| compound | space group | system | functional | remark | result | lab value |
|---|---|---|---|---|---|---|
| Ti2PdNi3Al2 | P3m1 | under uniaxial strain of -1% in the [1-100] direction | r2SCAN | - | lattice constant a 4.013 Å; cell parameter along the c axis 7.812 Å; mass per unit volume 6.546 g/cc; mean distance to the closest neighbouring atom 2.431 Å; d_min(Pd–first shell) 2.481 Å; distance from Pd to its farthest first-shell neighbor 2.749 Å | - |
| TmCo2InSn | P4/nmm | - | PBE | - | lattice constant a 4.136 Å; cell parameter along the c axis 11.09 Å | - |
| Ir2NiCu2Al5 | Cm | - | r2SCAN | - | lattice constant a 11.96 Å; lattice parameter b 4.141 Å; cell parameter along the c axis 6.881 Å; mass per unit volume 8.222 g/cc; mean distance to the closest neighbouring atom 2.453 Å; conventional unit-cell parameter β 123.3 deg | - |
| Sr2InBi5 | Cmmm | - | r2SCAN | - | lattice constant a 9.735 Å; lattice parameter b 10.27 Å; cell parameter along the c axis 5.075 Å; mass per unit volume 8.742 g/cc; mean distance to the closest neighbouring atom 3.490 Å; d_min(Sr–first shell) 3.517 Å | - |
| Zn3SSeTe | Imm2 | under uniaxial strain of +3% in the [010] direction | r2SCAN | - | lattice constant a 4.064 Å; lattice parameter b 4.184 Å; cell parameter along the c axis 16.74 Å; mass per unit volume 5.073 g/cc; mean distance to the closest neighbouring atom 2.451 Å; d_min(Se–first shell) 2.468 Å | - |
| LuSe5 | Cmcm | +3% biaxial strain in the (010) plane | r2SCAN+D3(BJ) | - | lattice constant a 3.975 Å; lattice parameter b 14.48 Å; cell parameter along the c axis 11.52 Å; mass per unit volume 5.711 g/cc; mean distance to the closest neighbouring atom 2.629 Å; d_min(Se–first shell) 2.398 Å | - |
| ThTlCuSe3 | Cmcm | - | r2SCAN | - | lattice constant a 4.197 Å; lattice parameter b 14.53 Å; cell parameter along the c axis 10.94 Å; mass per unit volume 7.335 g/cc; mean distance to the closest neighbouring atom 2.694 Å | a = 4.168, b = 14.223, c = 10.848 Å (100 K, diffraction, on the paper's own axes) |
| AcCuTeO6 | P312 | - | r2SCAN | - | lattice constant a 5.173 Å; cell parameter along the c axis 5.401 Å; mass per unit volume 6.821 g/cc; mean distance to the closest neighbouring atom 1.999 Å | - |
| Y3Cu2Pd2Ga4 | Cm | +1.5% biaxial strain in the (001) plane | r2SCAN | - | lattice constant a 15.95 Å; lattice parameter b 4.209 Å; cell parameter along the c axis 6.794 Å; mass per unit volume 7.175 g/cc; mean distance to the closest neighbouring atom 2.662 Å; d_min(Pd–first shell) 2.552 Å | - |
| Cd2Zn3S3Se2 | R3m | under uniaxial strain of +2.4% in the [0001] direction | PBEsol | - | lattice constant a 3.966 Å; cell parameter along the c axis 50.44 Å; mass per unit volume 4.894 g/cc; mean distance to the closest neighbouring atom 2.403 Å; d_min(Zn–first shell) 2.327 Å; distance from Zn to its farthest first-shell neighbor 2.463 Å | - |
| ScIn2AlGaN5 | Cm | - | r2SCAN | - | lattice constant a 11.03 Å; lattice parameter b 3.340 Å; cell parameter along the c axis 8.267 Å; mass per unit volume 5.504 g/cc; mean distance to the closest neighbouring atom 1.997 Å; conventional unit-cell parameter β 119.0 deg | - |
| rhombohedral LaNiO3 | - | under uniaxial strain of -1.2% in the [1-100] direction | r2SCAN | doubtful: the cells may differ in a second way, such as a distortion that only some of them made, so their differences needn't come from the stated change | lattice constant a 5.371 Å; cell parameter along the c axis 13.28 Å; mass per unit volume 7.346 g/cc; mean distance to the closest neighbouring atom 2.031 Å; d_min(Ni–first shell) 1.920 Å; distance from Ni to its farthest first-shell neighbor 1.927 Å | unstrained LaNiO3 (R-3c): a = 5.462, c = 13.136 Å (295 K, synchrotron powder X-ray diffraction); unstrained LaNiO3 (rhombohedral, R-3c): density = 7.219 g/cm³ |
| rock-salt CsF | Fm-3m | - | PBEsol | - | lattice constant a 5.948 Å; mass per unit volume 4.794 g/cc; mean distance to the closest neighbouring atom 2.974 Å | a = 6.01 Å (cF8), density = 4.64 g/cm³ (single crystal) |
| Mg2Cd5STe6 | Cm | - | r2SCAN | - | lattice constant a 32.52 Å; lattice parameter b 4.553 Å; cell parameter along the c axis 6.390 Å; mass per unit volume 5.040 g/cc; mean distance to the closest neighbouring atom 2.725 Å; conventional unit-cell parameter β 101.2 deg | - |
| Ti5Ru6 | Immm | biaxial ε∥ = +1%, (100) plane | r2SCAN | - | lattice constant a 4.242 Å; lattice parameter b 6.134 Å; cell parameter along the c axis 12.88 Å; mass per unit volume 8.379 g/cc; mean distance to the closest neighbouring atom 2.601 Å; d_min(Ru–first shell) 2.572 Å | - |
| CrCoPt6 | P4mm | -1% biaxial strain in the (001) plane | r2SCAN | - | lattice constant a 3.847 Å; cell parameter along the c axis 7.853 Å; mass per unit volume 18.31 g/cc; mean distance to the closest neighbouring atom 2.720 Å; d_min(Cr–first shell) 2.720 Å; distance from Cr to its farthest first-shell neighbor 2.764 Å | - |